DFT results

[r²SCAN] MgHgTe2 (space group Pmn21): crystallographic density D_x = 5.753 g cm⁻³, average nearest-neighbor distance ⟨d_NN⟩ = 2.811 Å, lattice parameter a = 4.625 Å, b-axis length = 7.924 Å, c lattice constant = 7.562 Å, average of the 4 shortest interatomic distances from the Hg site = 2.847 Å
[HSE06] BaYAgSe3 (space group Cmcm): crystallographic density D_x = 5.814 g cm⁻³, average nearest-neighbor distance ⟨d_NN⟩ = 2.773 Å, lattice parameter a = 4.271 Å, b-axis length = 14.22 Å, c lattice constant = 10.74 Å, average of the 6 shortest interatomic distances from the Ba site = 3.369 Å [expt.: a = 4.239 Å (single crystal, 115 K, single-crystal X-ray diffraction, on the paper's own axes)]
[r²SCAN] K2LuTlI6 (space group R3): crystallographic density D_x = 4.336 g cm⁻³, average nearest-neighbor distance ⟨d_NN⟩ = 3.139 Å, lattice parameter a = 8.578 Å, c lattice constant = 21.98 Å, average of the 6 shortest interatomic distances from the Lu site = 2.993 Å
[HSE06] RbPbSbBr5Cl (space group P1): crystallographic density D_x = 3.780 g cm⁻³, average nearest-neighbor distance ⟨d_NN⟩ = 2.838 Å, lattice parameter a = 7.416 Å, b-axis length = 7.601 Å, c lattice constant = 7.634 Å
[PBEsol] WGe3O8 (space group Immm): crystallographic density D_x = 7.240 g cm⁻³, average nearest-neighbor distance ⟨d_NN⟩ = 1.925 Å, lattice parameter a = 6.055 Å, b-axis length = 6.298 Å, c lattice constant = 6.373 Å, average distance from Ge to its 6 nearest neighbors = 1.939 Å
[r²SCAN] Mg2Ge2AsP3 (space group C2): crystallographic density D_x = 3.312 g cm⁻³, average nearest-neighbor distance ⟨d_NN⟩ = 2.396 Å, lattice parameter a = 12.17 Å, b-axis length = 5.794 Å, c lattice constant = 5.834 Å, ∠(a, c) of the conventional cell = 118.2 °
[r²SCAN] Ba2SrB2O6 (space group R-3m): crystallographic density D_x = 4.833 g cm⁻³, average nearest-neighbor distance ⟨d_NN⟩ = 1.746 Å, lattice parameter a = 5.517 Å, c lattice constant = 18.76 Å, average of the 6 shortest interatomic distances from the Sr site = 2.463 Å
[HSE06] CuZn2AlS4 (space group I-4): crystallographic density D_x = 3.759 g cm⁻³, average nearest-neighbor distance ⟨d_NN⟩ = 2.295 Å, lattice parameter a = 5.362 Å, c lattice constant = 10.74 Å, average of the 4 shortest interatomic distances from the Zn site = 2.350 Å
[r²SCAN] Zr3W3Ge2Si (space group P-62m): crystallographic density D_x = 10.76 g cm⁻³, average nearest-neighbor distance ⟨d_NN⟩ = 2.653 Å, lattice parameter a = 7.138 Å, c lattice constant = 3.494 Å, average of the 13 shortest interatomic distances from the Zr site = 3.020 Å
[r²SCAN] PbSn2Te2Se (space group C2) (remark: doubtful: the cells may differ in a second way, such as a distortion that only some of them made, so their differences needn't come from the stated change): crystallographic density D_x = 6.719 g cm⁻³, average nearest-neighbor distance ⟨d_NN⟩ = 2.969 Å, average distance from Te to its 6 nearest neighbors = 3.218 Å, average distance from Se to its 6 nearest neighbors = 3.128 Å
[r²SCAN] MoPtNi2 (space group I4/mmm): crystallographic density D_x = 13.18 g cm⁻³, average nearest-neighbor distance ⟨d_NN⟩ = 2.622 Å, lattice parameter a = 3.743 Å, c lattice constant = 7.346 Å, smallest separation between any platinum atom and another atom = 2.622 Å
[r²SCAN] SrCaGe2 (space group Amm2): crystallographic density D_x = 4.229 g cm⁻³, average nearest-neighbor distance ⟨d_NN⟩ = 2.895 Å, average distance from Sr to its 15 nearest neighbors = 3.623 Å, average distance from Ca to its 15 nearest neighbors = 3.609 Å
[r²SCAN] Ag3InAl6 (space group P-3m1): crystallographic density D_x = 5.728 g cm⁻³, average nearest-neighbor distance ⟨d_NN⟩ = 2.803 Å, lattice parameter a = 2.945 Å, c lattice constant = 23.17 Å, average of the 12 shortest interatomic distances from the In site = 3.083 Å
[r²SCAN] MgTa2C (space group R-3m): crystallographic density D_x = 10.54 g cm⁻³, average nearest-neighbor distance ⟨d_NN⟩ = 2.403 Å, lattice parameter a = 3.102 Å, c lattice constant = 22.60 Å, average of the 3 shortest interatomic distances from the Ta site = 2.170 Å
[r²SCAN] HgPbF6 (space group R-3): crystallographic density D_x = 6.773 g cm⁻³, average nearest-neighbor distance ⟨d_NN⟩ = 2.107 Å, lattice parameter a = 5.296 Å, c lattice constant = 15.80 Å, average of the 6 shortest interatomic distances from the Pb site = 2.081 Å
[r²SCAN] LiAgTe (space group P-6m2): crystallographic density D_x = 5.162 g cm⁻³, average nearest-neighbor distance ⟨d_NN⟩ = 2.920 Å, lattice parameter a = 4.642 Å, c lattice constant = 4.178 Å, average of the 12 shortest interatomic distances from the Li site = 3.398 Å